DFT results

Task: estimate the r²SCAN result for CoTeVO6 (P42nm).
Answer: maximum local spin moment 2.660 Bohr magnetons

Task: estimate the PBE+U result for Ag6FeO4 (P63mc).
Answer: maximum local spin moment 4.120 Bohr magnetons

Task: estimate the PW91 result for EuNi2As2 (I4/mmm).
Answer: maximum local spin moment 6.626 Bohr magnetons

Task: estimate the r²SCAN result for Ca2Ti2MnO8 (C2/m) (+2% biaxial strain in the (001) plane, other dimensions held).
Answer: maximum local spin moment 2.522 Bohr magnetons

Task: estimate the GGA-PBEsol result for EuCdZnP2 (P3m1) (+1.5% biaxial strain in the (11-20) plane).
Answer: maximum local spin moment 6.562 Bohr magnetons, strain energy E_s 3.487 meV per atom and ⟨σ_∥⟩ (tension positive) 1.885 GPa

Q: What does PBE+U give for Co2VO5 (Cmc21)?
A: The maximum local spin moment is 2.870 Bohr magnetons.

Task: estimate the r2SCAN+rVV10 result for MnBr2 (C2/m) (+0.8% biaxial strain in the (001) plane).
Answer: maximum local spin moment 4.501 Bohr magnetons, strain energy E_s 0.765 meV per atom and ⟨σ_∥⟩ (tension positive) 0.569 GPa
In the lab, unstrained MnBr2 (CdI2 type, P-3m1) shows an ordered moment of 5 μB (for Mn).

Task: estimate the HSE result for Cr2SSe (P3m1) (on the lattice of Mn2SSe).
Answer: maximum local spin moment 3.838 Bohr magnetons

Task: estimate the HSE result for Cr3Te4 (C2/m) (spins ferromagnetic).
Answer: maximum local spin moment 3.537 Bohr magnetons
Experiment gives Cr3Te4 (monoclinic, C2/m) an ordered moment of 2.68 μB (single crystal, for Cr, 3 K, field-dependent magnetization M(H)).

Q: What does PBE+U give for CoNiSiO4 (P21/c)?
A: The maximum local spin moment is 2.750 Bohr magnetons.

Task: estimate the GGA-PBE result for V2Ni2Pb (Pmc21).
Answer: maximum local spin moment 1.190 Bohr magnetons

Q: What does r²SCAN give for CrO (P42/mmc) (+0.8% biaxial strain in the (001) plane)?
A: The maximum local spin moment is 3.405 Bohr magnetons, the strain energy E_s is 0.670 meV per atom and the ⟨σ_∥⟩ (tension positive) is 1.420 GPa.

Q: What does PBE+U give for Ba2RuMnO6 (C2/m)?
A: The maximum local spin moment is 4.450 Bohr magnetons.

Task: estimate the GGA-PBE result for Pd7Ni6Hg6Al7 (R-3).
Answer: maximum local spin moment 0.000 Bohr magnetons

Task: estimate the HSE03 result for PdCrO2 (C2/m) (+3% uniaxial strain along [010]).
Answer: maximum local spin moment 2.345 Bohr magnetons
When unstrained PdCrO2 (delafossite, R-3m) is measured, the ordered moment is 2.2 μB (single crystal, for Cr, 2 K, single-crystal neutron diffraction).

Task: estimate the r²SCAN result for Rb2Cr4O7 (Cm).
Answer: maximum local spin moment 3.040 Bohr magnetons